Computed values

crystal & space group & theory & remark & magnetic moment [μB per atom] & observed \\
\hline
L21 Co$_{2}$VGa & - & MS2 & - & 0.50 & saturation moment per atom 0.487 μB (L2_1) \\
WTe2 & Pmn21 & optB88-vdW & - & 0.00 & - \\
Th3P4-type Nd$_{3}$Te$_{4}$ & - & B3LYP & 4f moments left out & 0.00 & - \\
RbCoF3 & Pm-3m & LAK & in its own antiferromagnetic order & 0.00 & - \\
FeBr2 & P-3m1 & optB88-vdW & in its own antiferromagnetic order & 0.00 & saturation moment per atom 1.416 μB (in a saturating field, 4.2 K, magnetization above the metamagnetic transition at 3.15 T) \\
rock-salt ytterbium arsenide & - & B3LYP & - & 0.14 & - \\
half-Heusler MnPtSn & F$\bar{4}$3m, #216 & r²SCAN0 & - & 1.47 & saturation moment per atom 1.17 μB (C1b) \\
C14 YOs2 & P63/mmc & B3LYP & - & 0.16 & - \\
monoclinic perovskite bismuth manganite & C2/c, #15 & AM05 & - & 0.80 & saturation moment per atom 0.784 μB (monoclinic distorted perovskite, magnetization) \\
CeSn$_{3}$ & Pm$\bar{3}$m, #221 & rVV10 & in its own antiferromagnetic order & 0.00 & - \\
D022 VNi$_{3}$ & - & AM05 & - & 0.00 & - \\
Heusler Ni2MnSn & Fm-3m & vdW-DF3-opt2 & - & 1.00 & saturation moment per atom 1.01 μB (Heusler, 10 K) \\
HoMnO3 & P63cm & optB86b-vdW & in its own antiferromagnetic order; 4f moments left out & 0.00 & - \\
Pb$_{2}$MnO$_{4}$ & P$\bar{4}$2$_{1}$c, #114 & LDA & in its own antiferromagnetic order & 0.00 & - \\
iridium trisilicide & P6$_{3}$mc, #186 & revPBE+D3 & - & 0.00 & - \\
C15 ZrFe$_{2}$ & - & PBE & - & 1.02 & saturation moment per atom 1.03 μB (MgCu2 type) \\
lutetium nickel borocarbide & I4/mmm, #139 & r²SCANh & - & 0.06 & - \\
α-yttrium & - & r2SCAN & - & 0.68 & - \\
A15 V3Sn & Pm-3n & PBE0 & in its own antiferromagnetic order & 0.00 & - \\
vanadium(III) chloride & R$\bar{3}$, #148 & MS2 & - & 0.50 & - \\
BaV$_{6}$O$_{11}$ & P6$_{3}$/mmc, #194 & B3LYP & - & 0.56 & - \\
orthorhombic gadolinium manganite & - & r²SCAN+rVV10 & - & 0.60 & - \\
hcp cobalt & - & revTPSS & - & 1.62 & saturation moment per atom 1.7 μB (hcp) \\
copper aluminate & Fd$\bar{3}$m, #227 & rVV10 & - & 0.14 & - \\
ilmenite cobalt titanate & - & revPBE+D3 & D3 may have made this false; in its own antiferromagnetic order & 0.00 & - \\
EuOs$_{4}$Sb$_{12}$ & Im$\bar{3}$, #204 & PBE+D3 & - & 0.36 & saturation moment per atom 0.353 μB (filled skutterudite, single crystal, printed per Eu) \\
cubic perovskite TlMnCl3 & Pm-3m & revPBE & in its own antiferromagnetic order & 0.00 & - \\
Tb3Fe5O12 & Ia-3d & optB88-vdW & 4f moments left out & 0.25 & saturation moment per atom 0.91 μB (garnet, saturation moment at 0 K) \\
CeRhIn$_{5}$ & P4/mmm, #123 & r²SCAN+D4 & in its own antiferromagnetic order & 0.00 & - \\
Th3P4-type La$_{3}$S$_{4}$ & - & revTPSS & - & 0.00 & - \\
zinc-blende manganese sulfide & - & r²SCAN0 & in its own antiferromagnetic order & 0.00 & - \\
Mn$_{3}$B$_{4}$ & Immm, #71 & BEEF-vdW & - & 0.32 & - \\